Computed values

At the a learned potential, on a structure that the potential relaxed and DFT didn't level, Na2Si2O5 in Aem2 shows a volume after relaxation with a machine-learning interatomic potential instead of DFT of 13.97 A^3/atom, an E_f (MLIP energy and geometry, not DFT-relaxed) of -2.851 eV/atom and a MLP-predicted formation energy with respect to competing phases for a structure relaxed by the MLP only, without DFT of 14 meV/atom. Experimentally, Na2Si2O5 (P21/c) has a volume of 12.80 Å³/atom (diffraction). Experimentally, Na2Si2O5 (SOL-A) has a formation enthalpy of -590.36 kcal/mol (298 K).

According to a learned potential, on a structure that the potential relaxed and DFT didn't, Ca2PtN in Cmcm has a volume after relaxation with a machine-learning interatomic potential instead of DFT of 19.11 A^3/atom, an E_f (MLIP energy and geometry, not DFT-relaxed) of -0.641 eV/atom and a MLP-predicted formation energy with respect to competing phases for a structure relaxed by the MLP only, without DFT of 219 meV/atom.

At the a learned potential, on a structure that the potential relaxed and DFT didn't level, Ta4GaSn2C2 in P6_3/mmc shows a volume after relaxation with a machine-learning interatomic potential instead of DFT of 16.44 A^3/atom, an E_f (MLIP energy and geometry, not DFT-relaxed) of -0.439 eV/atom and a MLP-predicted formation energy with respect to competing phases for a structure relaxed by the MLP only, without DFT of 78 meV/atom.

According to a learned potential, on a structure that the potential relaxed and DFT didn't, VCoB8 in P21212 has a volume after relaxation with a machine-learning interatomic potential instead of DFT of 7.44 A^3/atom, an E_f (MLIP energy and geometry, not DFT-relaxed) of -0.165 eV/atom and a MLP-predicted formation energy with respect to competing phases for a structure relaxed by the MLP only, without DFT of 128 meV/atom.

At the a learned potential, on a structure that the potential relaxed and DFT didn't level, KNa4Pt7Cu3 in C2/m shows a volume after relaxation with a machine-learning interatomic potential instead of DFT of 17.11 A^3/atom, an E_f (MLIP energy and geometry, not DFT-relaxed) of -0.144 eV/atom and a MLP-predicted formation energy with respect to competing phases for a structure relaxed by the MLP only, without DFT of 44 meV/atom.

At the a learned potential, on a structure that the potential relaxed and DFT didn't level, Sc4Ge2N3 in R-3m shows a volume after relaxation with a machine-learning interatomic potential instead of DFT of 13.87 A^3/atom, an E_f (MLIP energy and geometry, not DFT-relaxed) of -1.514 eV/atom and a MLP-predicted formation energy with respect to competing phases for a structure relaxed by the MLP only, without DFT of 91 meV/atom.

According to a learned potential, on a structure that the potential relaxed and DFT didn't, CsSc2Ge2 in I4/mmm has a volume after relaxation with a machine-learning interatomic potential instead of DFT of 31.33 A^3/atom, an E_f (MLIP energy and geometry, not DFT-relaxed) of -0.282 eV/atom and a MLP-predicted formation energy with respect to competing phases for a structure relaxed by the MLP only, without DFT of 396 meV/atom.

According to a learned potential, on a structure that the potential relaxed and DFT didn't, Y7BeIr16O48 in P31m has a volume after relaxation with a machine-learning interatomic potential instead of DFT of 12.20 A^3/atom, an E_f (MLIP energy and geometry, not DFT-relaxed) of -1.541 eV/atom and a MLP-predicted formation energy with respect to competing phases for a structure relaxed by the MLP only, without DFT of 134 meV/atom.

At the a learned potential, on a structure that the potential relaxed and DFT didn't level, Zn6Ta4AsPO21 in P1 shows a volume after relaxation with a machine-learning interatomic potential instead of DFT of 12.49 A^3/atom, an E_f (MLIP energy and geometry, not DFT-relaxed) of -2.363 eV/atom and a MLP-predicted formation energy with respect to competing phases for a structure relaxed by the MLP only, without DFT of 82 meV/atom.

At the a learned potential, on a structure that the potential relaxed and DFT didn't level, Sc5Ge2N3 in P4/mmm shows a volume after relaxation with a machine-learning interatomic potential instead of DFT of 14.91 A^3/atom, an E_f (MLIP energy and geometry, not DFT-relaxed) of -1.333 eV/atom and a MLP-predicted formation energy with respect to competing phases for a structure relaxed by the MLP only, without DFT of 281 meV/atom.

At the a learned potential, on a structure that the potential relaxed and DFT didn't level, WSi in P2_13 shows a volume after relaxation with a machine-learning interatomic potential instead of DFT of 14.28 A^3/atom, an E_f (MLIP energy and geometry, not DFT-relaxed) of -0.164 eV/atom and a MLP-predicted formation energy with respect to competing phases for a structure relaxed by the MLP only, without DFT of 61 meV/atom.

According to a learned potential, on a structure that the potential relaxed and DFT didn't, MgHf3BO3 in Pm-3m has a volume after relaxation with a machine-learning interatomic potential instead of DFT of 11.94 A^3/atom, an E_f (MLIP energy and geometry, not DFT-relaxed) of -2.098 eV/atom and a MLP-predicted formation energy with respect to competing phases for a structure relaxed by the MLP only, without DFT of 363 meV/atom.

At the a learned potential, on a structure that the potential relaxed and DFT didn't level, Na14Cd3Sb4O20 in P-1 shows a volume after relaxation with a machine-learning interatomic potential instead of DFT of 12.12 A^3/atom, an E_f (MLIP energy and geometry, not DFT-relaxed) of -1.763 eV/atom and a MLP-predicted formation energy with respect to competing phases for a structure relaxed by the MLP only, without DFT of 38 meV/atom.

At the a learned potential, on a structure that the potential relaxed and DFT didn't level, KSc2Ta2N5 in R-3m shows a volume after relaxation with a machine-learning interatomic potential instead of DFT of 11.85 A^3/atom, an E_f (MLIP energy and geometry, not DFT-relaxed) of -1.407 eV/atom and a MLP-predicted formation energy with respect to competing phases for a structure relaxed by the MLP only, without DFT of 113 meV/atom.

According to a learned potential, on a structure that the potential relaxed and DFT didn't, Ni7Cu6AlGe2 in Pmmm has a volume after relaxation with a machine-learning interatomic potential instead of DFT of 11.39 A^3/atom, an E_f (MLIP energy and geometry, not DFT-relaxed) of -0.216 eV/atom and a MLP-predicted formation energy with respect to competing phases for a structure relaxed by the MLP only, without DFT of 34 meV/atom.

At the a learned potential, on a structure that the potential relaxed and DFT didn't level, Re4BeB4 in C2/m shows a volume after relaxation with a machine-learning interatomic potential instead of DFT of 9.68 A^3/atom, an E_f (MLIP energy and geometry, not DFT-relaxed) of -0.117 eV/atom and a MLP-predicted formation energy with respect to competing phases for a structure relaxed by the MLP only, without DFT of 243 meV/atom.

According to a learned potential, on a structure that the potential relaxed and DFT didn't, YNb3O9 in P2_1/m has a volume after relaxation with a machine-learning interatomic potential instead of DFT of 11.49 A^3/atom, an E_f (MLIP energy and geometry, not DFT-relaxed) of -3.134 eV/atom and a MLP-predicted formation energy with respect to competing phases for a structure relaxed by the MLP only, without DFT of 16 meV/atom.

According to a learned potential, on a structure that the potential relaxed and DFT didn't, ZrH2CO5 in P-1 has a volume after relaxation with a machine-learning interatomic potential instead of DFT of 8.38 A^3/atom, an E_f (MLIP energy and geometry, not DFT-relaxed) of -2.062 eV/atom and a MLP-predicted formation energy with respect to competing phases for a structure relaxed by the MLP only, without DFT of 72 meV/atom.

At the a learned potential, on a structure that the potential relaxed and DFT didn't level, Ta2O5 in Fm-3m shows a volume after relaxation with a machine-learning interatomic potential instead of DFT of 15.95 A^3/atom, an E_f (MLIP energy and geometry, not DFT-relaxed) of -3.027 eV/atom and a MLP-predicted formation energy with respect to competing phases for a structure relaxed by the MLP only, without DFT of 60 meV/atom. As measured, Ta2O5 (Pmmm) has a volume of 12.73 Å³/atom (diffraction). As measured, Ta2O5 (phase not stated) has a formation enthalpy of -489 kcal/mol (298 K).

At the a learned potential, on a structure that the potential relaxed and DFT didn't level, Ba15Cu8PdW8O48 in C2 shows a volume after relaxation with a machine-learning interatomic potential instead of DFT of 13.25 A^3/atom, an E_f (MLIP energy and geometry, not DFT-relaxed) of -2.437 eV/atom and a MLP-predicted formation energy with respect to competing phases for a structure relaxed by the MLP only, without DFT of 36 meV/atom.

According to a learned potential, on a structure that the potential relaxed and DFT didn't, NaNiF5 in C2/c has a volume after relaxation with a machine-learning interatomic potential instead of DFT of 12.37 A^3/atom, an E_f (MLIP energy and geometry, not DFT-relaxed) of -1.873 eV/atom and a MLP-predicted formation energy with respect to competing phases for a structure relaxed by the MLP only, without DFT of 85 meV/atom.

At the a learned potential, on a structure that the potential relaxed and DFT didn't level, Mg2Zr5N8 in Immm shows a volume after relaxation with a machine-learning interatomic potential instead of DFT of 13.83 A^3/atom, an E_f (MLIP energy and geometry, not DFT-relaxed) of -1.495 eV/atom and a MLP-predicted formation energy with respect to competing phases for a structure relaxed by the MLP only, without DFT of 127 meV/atom.

At the a learned potential, on a structure that the potential relaxed and DFT didn't level, Sr3Mg3Si4O14 in Cm shows a volume after relaxation with a machine-learning interatomic potential instead of DFT of 13.08 A^3/atom, an E_f (MLIP energy and geometry, not DFT-relaxed) of -3.297 eV/atom and a MLP-predicted formation energy with respect to competing phases for a structure relaxed by the MLP only, without DFT of 58 meV/atom.

According to a learned potential, on a structure that the potential relaxed and DFT didn't, LiZr12C6N3Cl6 in P-31m has a volume after relaxation with a machine-learning interatomic potential instead of DFT of 14.99 A^3/atom, an E_f (MLIP energy and geometry, not DFT-relaxed) of -1.577 eV/atom and a MLP-predicted formation energy with respect to competing phases for a structure relaxed by the MLP only, without DFT of 55 meV/atom.